Computed values

PET-OMat-S (machine-learned potential) run on Sn2GeSi5 [P3m1, No. 156], -1.6% (0001) biaxial strain finished: energy relative to the unstrained cell = 5.697 meV/atom, mean in-plane stress, positive in tension = -2.393 GPa
PBEsol run on GaAlSb2 [P-4m2, No. 115] finished: bulk modulus = 53 GPa
optPBE-vdW run on NbPt3 [Pm-3m] finished: density of states within about 0.2 eV of the Fermi level = 1.421 states/eV per atom, mean Fermi velocity = 2.402 10⁵ m/s, shear modulus (Hill average) = 71.05 GPa, Young's modulus (Hill average) = 194.0 GPa, elastic constant C11 = 323.9 GPa, elastic constant C12 = 198.4 GPa
vdW-DF2 run on LaCrO4 [I41/a] (remark: doubtful: it includes the strain energy of another functional's geometry) finished: energy of formation = -2.9 eV per atom
HSE06 run on CdZn3Se4 [R3m, No. 160] finished: lattice constant a = 4.101 Å, lattice constant c = 40.46 Å, density = 5.280 g/cm³, mean distance to the nearest neighbour = 2.486 Å
HSE06 run on MgHgZn2S4 [R3m, No. 160] finished: calculated band gap = 2.0 eV
HSE06+D3 run on BeSe [P4/nmm, No. 129], -1% strain applied along the [100] axis (remark: without LO-TO splitting) finished: top optical phonon = 639 cm⁻¹ [experimental value: BeSe (F-43m): highest zone-centre phonon 501 cm⁻¹ (film, Raman scattering)]
r2SCAN run on K2NiF2Br2 [C2/m, No. 12] finished: net moment = 0.3 μB per atom